DFT results

At the PBEsol+DMFT level, VPd5Te (space group P4/mmm) shows a largest lasting moment of a d shell in the paramagnet of 2.162 μB and a largest instantaneous moment of a d shell of 2.660 μB.
According to PET-OMat-S (machine-learned potential), La2Mo2C3 (space group C2/m) has a volume of 16.6 Å³ per atom.
At the r²SCAN+rVV10 level, Mo<sub>2</sub>Re<sub>2</sub>SSe<sub>7</sub> (space group Cm) (remark: doubtful: it includes the strain energy of another functional's geometry) shows a formation energy of -0.52 eV per atom.
According to PBEsol, In<sub>2</sub>SnS (space group I-42d) ((001)-plane biaxial strain: +1.5%) has an energy relative to the unstrained cell of 1.883 meV/atom and a mean in-plane stress, positive in tension of 0.668 GPa.
At the CAM-B3LYP level, Cs2CdGeTe4 (space group I-42m) shows a calculated smallest direct gap of 4.592 eV.
At the r²SCAN level, PbGe<sub>3</sub> (space group P-4m2) (+1% (110) biaxial strain, out-of-plane dimension fixed) shows a density of states within about 0.2 eV of the Fermi level of 0.089 states/eV per atom, an energy relative to the unstrained cell of 1.761 meV/atom and a mean in-plane stress, positive in tension of 1.183 GPa.
According to PBEsol, dizirconium silicide (Zr<sub>2</sub>Si) (space group Pnma) (+2.4% (001) biaxial strain, out-of-plane dimension fixed) has a density of states within about 0.4 eV of the Fermi level of 1.007 states/eV per atom, an energy relative to the unstrained cell of 16.37 meV/atom and a mean in-plane stress, positive in tension of 5.883 GPa.
At the BEEF-vdW level, Ru<sub>3</sub>Al<sub>2</sub>Co<sub>7</sub> (space group P3m1) shows a density of states within about 0.4 eV of the Fermi level of 1.071 states/eV per atom, a spin polarisation near the Fermi level of -21.23 % and a largest spin moment on one atom of 1.664 μB.
According to DSH, NaH<sub>2</sub>I (space group P2<sub>1</sub>/m) has a calculated band gap of 7.22 eV.
At the MN12-SX level, Rb2TeBr2Cl2I2 (space group C2/m) (-4.5% uniaxial strain along [010], other dimensions held) (remark: doubtful) shows a mean electron effective mass of 0.46 electron masses.
At the rev-vdW-DF2 level, tungsten hemiboride (W<sub>2</sub>B) (space group I4/mcm) (sheared by +5.4% between the [001] and [100] axes) shows a density of states within about 0.2 eV of the Fermi level of 0.543 states/eV per atom.
According to PBEsol, Co2PdFe4 (space group I4mm) (+1.6% biaxial strain in the (110) plane, other dimensions held) has a net magnetic moment of 2.05 μB per atom.
At the SevenNet-l3i5 (machine-learned potential) level, BaCaCu<sub>4</sub>O<sub>6</sub> (space group P2<sub>1</sub>/m) shows a lowest optical phonon at the zone centre (negative if imaginary) of 59.71 cm⁻¹.
At the HSE06 level, Ba<sub>2</sub>Au<sub>2</sub>AsSb (space group P-6m2) shows a calculated band gap of 0.00 eV.
At the r²SCAN level, an atomically thin sheet of HfSn<sub>2</sub>S<sub>6</sub> (biaxial in-plane strain ε = +1.2%) shows a hole mass (harmonic mean over directions) of 0.412 m_e, an energy relative to the unstrained cell of 3.112 meV/atom and a mean in-plane stress, positive in tension of 1.105 N/m.
According to LDA, Na<sub>4</sub>SeO<sub>5</sub> (space group I4) has a calculated smallest direct gap of 1.706 eV.
Experiment gives ZnTe (F-43m) a volume of 28.22 Å³/atom (diffraction). According to r²SCAN, ZnTe (space group F-43m) has a volume of 28.6 Å³ per atom.
At the HSE12s level, Pb3CdS2Se2 (space group R3m) (-1.5% biaxial strain in the (11-20) plane) shows a calculated smallest direct gap of 0.934 eV.
According to optB88-vdW, Pb<sub>2</sub>Cd<sub>2</sub>SnSe<sub>5</sub> (space group P-1) (P = 1 GPa) has a calculated band gap of 0.50 eV.
At the PET-OMat-S (machine-learned potential) level, Pt3Te2 (space group R32) (-0.75% biaxial strain in the (11-20) plane) shows a volume of 21.6 Å³ per atom.
In the lab, HgSe (F-43m) shows a highest zone-centre phonon of 132 cm⁻¹ (far-infrared reflectivity). According to LDA, zinc-blende mercuric selenide (space group F-43m) (remark: without LO-TO splitting) has a highest zone-center phonon frequency of 137 cm⁻¹.
At the r²SCAN level, Pb<sub>2</sub>HgSe<sub>3</sub> (space group Immm) shows a volume of 27.6 Å³ per atom.
At the PBEsol level, ZrRuSi (space group P-62m) (+1.5% [11-20] uniaxial strain) shows a refractive index at 193 nm of 2.007 and an extinction coefficient at 193 nm of 1.904.
At the r²SCAN+SOC level, Lu<sub>2</sub>PBi (space group P4/nmm) shows a formation energy of -0.97 eV per atom.